* Al4P3N (Amm2): PET-OMAD-S (machine-learned potential) average volume per atom 17.5 Å³/atom
* Nb3Au (Pm-3n): PET-MAD-S 1.6 (machine-learned potential) average volume per atom 17.8 Å³/atom [expt.: volume = 17.73 Å³/atom (diffraction)]
* MoWSi2C4 (P3m1), periodic 1/1 multilayer: DFT-LDA average volume per atom 11.3 Å³/atom
* LiSbSe2 (Pmmn): r2SCAN meta-GGA average volume per atom 23.4 Å³/atom
* InGa3P4 (Pmm2): PET-OMAD-S (machine-learned potential) average volume per atom 21.3 Å³/atom
* Mg2CdZnS4 (C2/m): DFT (PBEsol) average volume per atom 17.6 Å³/atom
* LiAgTa2O6 (R-3), periodic 2/2 multilayer: DFT (PBEsol) average volume per atom 11.4 Å³/atom
* Al3Ga3As2Sb4 (Pc), 2 + 2 superlattice: PET-OMat-S (machine-learned potential) average volume per atom 28.0 Å³/atom